AgZn2InS4 (I-42m) by r2SCAN+rVV10 → cell volume per atom 21.6 Å³/atom
Nb2VCo3 (P63/mmc) by r²SCAN → cell volume per atom 13.2 Å³/atom
rubidium zinc bromide (RbZnBr₃) (#36) by r2SCAN+rVV10 → cell volume per atom 32.1 Å³/atom
Fe2CoSn3 (Cmmm) by r²SCAN → cell volume per atom 18.2 Å³/atom
cesium silver selenide (Cs₃AgSe₂) (#167) by r2SCAN+rVV10 → cell volume per atom 43.7 Å³/atom
Sc₂(SO₄)₃ (#167) by HSE → cell volume per atom 14.9 Å³/atom; vs observed: volume 14.46 Å³/atom (diffraction)
intermetallic Mn₄Co₅Ga (#166) by r²SCAN → cell volume per atom 11.7 Å³/atom
Ni₂GaSbO₆ (#146) by r2SCAN+U → cell volume per atom 10.3 Å³/atom